Within GGA-PBEsol, PbGeCSi (R3m) (at 8 GPa) is found to have a mean atomic volume of 16 A^3/atom.

Within PET-OMat-S (machine-learned potential), PdCd3 (Pm-3m) is found to have a mean atomic volume of 19 A^3/atom.

Within vdW-DF2, YInSnMoS8 (I-4m2) is found to have a mean atomic volume of 28 A^3/atom.

Within DFT-LDA, LiBiZr2Se6 (Pmm2) (at 2 GPa) is found to have a mean atomic volume of 27 A^3/atom.

Within GGA-PBE, Al2AsBi (P3m1) is found to have a mean atomic volume of 28 A^3/atom.

B3 AgBr was studied in GFN1-xTB (tight binding), where its mean atomic volume equals 32 A^3/atom. Measurements on AgBr (Fm-3m) find a volume of 24.07 Å³/atom (diffraction).

Fe4N (Pm-3m) was studied in GGA-PBEsol, where its mean atomic volume equals 10 A^3/atom. As measured, Fe4N (P-43m) has a volume of 10.89 Å³/atom (diffraction).

Within SevenNet-l3i5 (machine-learned potential), NaCl-type CdSe is found to have a mean atomic volume of 24 A^3/atom. Experimentally, CdSe (P63mc) has a volume of 28.05 Å³/atom (diffraction).

Within CHGNet 0.3.0 (machine-learned potential), CoNi3Si8 (Cmmm) (-2% uniaxial strain along [001]) is found to have a mean atomic volume of 13 A^3/atom.

TiSi3C4 (P3m1) was studied in GGA-PBEsol, where its mean atomic volume equals 11 A^3/atom.

MgCd3S3Se (Pm) was studied in PET-MAD-S 1.6 (machine-learned potential), where its mean atomic volume equals 25 A^3/atom.

Within GGA-PBE, rock-salt ZrC (Fm-3m) is found to have a mean atomic volume of 13 A^3/atom. When it is measured, the volume is 12.98 Å³/atom (298 K, diffraction).

Within GGA-PBE, ordered GaTe0.5Se0.5 (P4_2/mcm) is found to have a mean atomic volume of 26 A^3/atom.

YLuRu6C4 (P6/mmm) was studied in SevenNet-l3i5 (machine-learned potential), where its mean atomic volume equals 13 A^3/atom.

α-TeO2 was studied in GGA-PBEsol, where its mean atomic volume equals 14 A^3/atom. Experiment gives it a volume of 14.70 Å³/atom (diffraction).

Within GGA-PBE, ScTaO4 (P-4m2) is found to have a mean atomic volume of 11 A^3/atom.

Within r2SCAN meta-GGA, ordered PbS0.375Se0.625 (Pmm2) is found to have a mean atomic volume of 28 A^3/atom.

Within PET-MAD-S 1.6 (machine-learned potential), α′-AlH3 is found to have a mean atomic volume of 10 A^3/atom. Experiment gives AlH3 (Pnnm) a volume of 9.52 Å³/atom (293 K, diffraction).

TaNbO5 (I4mm) (at 8 GPa) was studied in GGA-PBEsol, where its mean atomic volume equals 18 A^3/atom.

Li3Al2Bi2 (C2/m) (-1% biaxial strain in the (010) plane) was studied in SevenNet-l3i5 (machine-learned potential), where its mean atomic volume equals 25 A^3/atom.

Ag4VO4 (I-4) (-0.5% biaxial strain in the (100) plane) was studied in GGA-PBEsol, where its mean atomic volume equals 14 A^3/atom.

Within r2SCAN meta-GGA, TiHfCN (R3m) is found to have a mean atomic volume of 11 A^3/atom.

ordered Hf0.25Ti0.75N (P4/mmm) (-0.5% biaxial strain in the (001) plane) was studied in SevenNet-0 (machine-learned potential), where its mean atomic volume equals 10 A^3/atom.

ordered Zr0.5Ti0.5O2 (P-4m2) was studied in MACE-MPA-0 (machine-learned potential), where its mean atomic volume equals 11 A^3/atom.